DFT results

Task: estimate the PBEsol result for TaNbGe2Si4 (space group Pmmm) (at 2.5 GPa).
Answer: calculated electronic band gap 0.0 eV

Task: estimate the PBE result for orthorhombic CuCo (space group Pmm2) (under biaxial strain of +0.75% in the (001) plane).
Answer: net magnetization 0.8 μB per atom

Q: What does revPBE give for monoclinic Ti$_3$NbO$_8$ (space group P2/m)?
A: The volume per atom is 11 A^3/atom.

Q: What does PET-MAD-S 1.6 (machine-learned potential) give for Au4InSn (space group C2) (+1.6% biaxial strain in the (001) plane, other dimensions held) (remark: doubtful)?
A: The strain energy is 7.634 meV/atom and the mean in-plane stress (negative in compression) is 3.432 GPa.

Task: estimate the PBE0@PBE result for Zn2SnSiO6 (space group R3) (+2.4% biaxial strain in the (0001) plane, other dimensions held).
Answer: calculated electronic band gap 4.5 eV

Task: estimate the r2SCAN result for orthorhombic Hf$_2$LuNaO$_6$ (space group Pmm2).
Answer: calculated electronic band gap 3.8 eV

Task: estimate the PET-OMAD-S (machine-learned potential) result for anticotunnite cesium selenide.
Answer: relative energy vs. the P63/mmc polymorph -27.96 meV/atom

Q: What does vdW-DF give for rhombohedral IrRu (space group R$\bar{3}$m) (strained +3.6% in shear between [0001] and [1$\bar{1}$00])?
A: The D(E) averaged from about 0.2 eV below to about 0.2 eV above E$_F$ is 1.027 states/eV per atom, the Fermi velocity averaged over the Fermi surface is 6.445 10⁵ m/s, the strain energy is 10.29 meV/atom and the shearing stress (τ) is 6.198 GPa.

Q: What does PBE give for InGa5N6 (space group Cm)?
A: The hole eff. mass (directional harmonic avg.) is 0.388 mₑ.

Q: What does PBE give for VFe2BP (space group Cmcm)?
A: The ΔE$_f$ is -0.3 eV per atom.

Q: What does LDA give for rhombohedral CrAgSSe (space group R3m) (+1.5% [0001] uniaxial strain, lateral dimensions fixed)?
A: The maximum atom-resolved spin moment is 3.192 μ_B.

Q: What does PBE give for rhombohedral NiRuSi$_4$ (space group R$\bar{3}$m)?
A: The D(E) averaged from about 0.2 eV below to about 0.2 eV above E$_F$ is 0.350 states/eV per atom.

Task: estimate the PBE result for BaSrMgReO6 (space group F-43m) (+1.5% uniaxial strain along [001], other dimensions held).
Answer: mean nearest-neighbour (NN) spacing 2.145 Å, minimum first-shell distance around Mg 2.095 Å and longest Mg–neighbour distance in the first coordination sphere 2.142 Å

Task: estimate the PBE result for cubic Ca$_3$PCl$_3$.
Answer: calculated electronic band gap 1.7 eV

Q: What does PBE give for In3GaSe4 (space group I422) (+2.4% biaxial strain in the (110) plane)?
A: The strain energy is 5.235 meV/atom and the mean in-plane stress (negative in compression) is 1.200 GPa.

Q: What does PBE+U give for PbFe2F8 (space group I422)?
A: The volume per atom is 15 A^3/atom.

Task: estimate the PBE0 result for rocksalt lithium chloride (P = 1.5 GPa).
Answer: calculated electronic band gap 8.8 eV
Experimentally, LiCl (NaCl structure, Fm-3m) at ambient pressure has a band gap of 9.5 eV (approximate value).

Task: estimate the PET-MAD-S 1.6 (machine-learned potential) result for rhombohedral B$_2$NP (space group R3m) (+2.4% [0001] uniaxial strain, lateral dimensions fixed) (remark: without LO-TO splitting).
Answer: maximum zone-center phonon frequency (no LO-TO splitting) 961 cm⁻¹

Task: estimate the PBE result for orthorhombic CoTiSi (space group Pnma).
Answer: volume per atom 13 A^3/atom

Q: What does r2SCAN give for tetragonal Li$_6$NBr$_3$ (space group I4/m)?
A: The volume per atom is 18 A^3/atom.
In the lab, Li6NBr3 (Fm-3m) shows a volume of 17.59 Å³/atom (diffraction).

Task: estimate the r2SCAN result for monoclinic InKP$_2$S$_7$ (space group C2) (under biaxial strain of -1.5% in the (010) plane).
Answer: volume per atom 25 A^3/atom
Experiment gives unstrained InKP2S7 (C2) a volume of 24.74 Å³/atom (diffraction).

Q: What does PBEsol give for tetragonal Ti$_2$LaKO$_6$ (space group I$\bar{4}$2m)?
A: The calculated E$_g$ (direct) is 1.949 eV.

Q: What does r2SCAN give for Cd2Zn2S3Se (space group R3m) (+3% uniaxial strain along [0001])?
A: The hole eff. mass (directional harmonic avg.) is 0.411 mₑ, the strain energy is 6.002 meV/atom and the stress along the uniaxial loading direction (positive for tension) is 2.928 GPa.

Task: estimate the r2SCAN result for trigonal Cu$_2$Pt (space group P$\bar{3}$m1).
Answer: D(E) averaged from about 0.2 eV below to about 0.2 eV above E$_F$ 0.351 states/eV per atom and Fermi velocity averaged over the Fermi surface 8.496 10⁵ m/s

Task: estimate the rigid-ion Morse (force field) result for tetragonal TiZr$_2$Ba$_3$O$_9$ (space group P4/mmm).
Answer: volume per atom 14 A^3/atom

Q: What does LDA give for monoclinic Ni$_2$Zr$_2$Ge$_3$Si (space group Pm) (strained +1.8% in shear between [100] and [010])?
A: The mean nearest-neighbour (NN) spacing is 2.444 Å, the minimum first-shell distance around Si is 2.313 Å and the longest Si–neighbour distance in the first coordination sphere is 2.796 Å.

Q: What does r2SCAN give for pyrite-type RuS2 (space group Pa-3) (at 9 GPa)?
A: The hole eff. mass (directional harmonic avg.) is 0.923 mₑ.

Q: What does LDA give for rhombohedral Ag$_2$I$_3$ (space group R$\bar{3}$c) (remark: doubtful: it relaxed to a cell whose proportions differ from the given one's by over 8%)?
A: The volume per atom is 29 A^3/atom.

Q: What does SevenNet-0 (machine-learned potential) give for rhombohedral HfMg$_2$SiO$_6$ (space group R3)?
A: The c$_{44}$ is 69.33 GPa, the ν$_{VRH}$ is 0.274, the polycrystalline longitudinal elastic wave velocity v$_l$ is 6.834 km/s, the shear sound speed (polycrystalline) is 3.811 km/s and the Θ$_D$ (elastic) is 580.5 K.

Q: What does PBEsol give for 2H-silver (under biaxial strain of +1.5% in the (11$\bar{2}$0) plane)?
A: The volume per atom is 17 A^3/atom.
Experiment gives unstrained Ag (P63/mmc) a volume of 17.81 Å³/atom (diffraction).

Q: What does LAK give for hexagonal ZrTaN$_2$ (space group P$\bar{6}$m2)?
A: The D(E) averaged from about 0.2 eV below to about 0.2 eV above E$_F$ is 0.373 states/eV per atom.

Task: estimate the PBE result for monoclinic Li$_3$PS$_2$Se$_2$ (space group P2$_1$).
Answer: compression modulus 24 GPa